DFT results

Within SevenNet-0 (machine-learned potential), SnSiO4 (space group P-3m1) is found to have a volume of 22.5 Å³/atom. zirconium silicate (space group F-43m, no. 216) was studied in LDA, where its volume equals 22.8 Å³/atom. In the lab, ZrSiO4 (I41/amd) shows a volume of 10.97 Å³/atom (diffraction). Within PBE, GeSiO4 (space group Cc, no. 9) (under biaxial strain of -0.8% in the (001) plane) is found to have a volume of 15.9 Å³/atom. Within PBEsol, Mo4ZrSc (space group F-43m, no. 216) (at 10 GPa) is found to have a volume of 16.9 Å³/atom. Within PBE, NiCoB (space group Ima2, no. 46) (under biaxial strain of -1.5% in the (001) plane) is found to have a volume of 8.6 Å³/atom. ZnAgZrC2 (space group I-4m2, no. 119) was studied in revPBE, where its volume equals 19.5 Å³/atom. barium iron niobate (space group P4/mmm, no. 123) (Amm2 symmetry before relaxation) was studied in r2SCAN, where its volume equals 13.5 Å³/atom. simple cubic germanium was studied in r2SCAN, where its volume equals 19.2 Å³/atom. When Ge (Fd-3m) is measured, the volume is 22.63 Å³/atom (298 K, diffraction).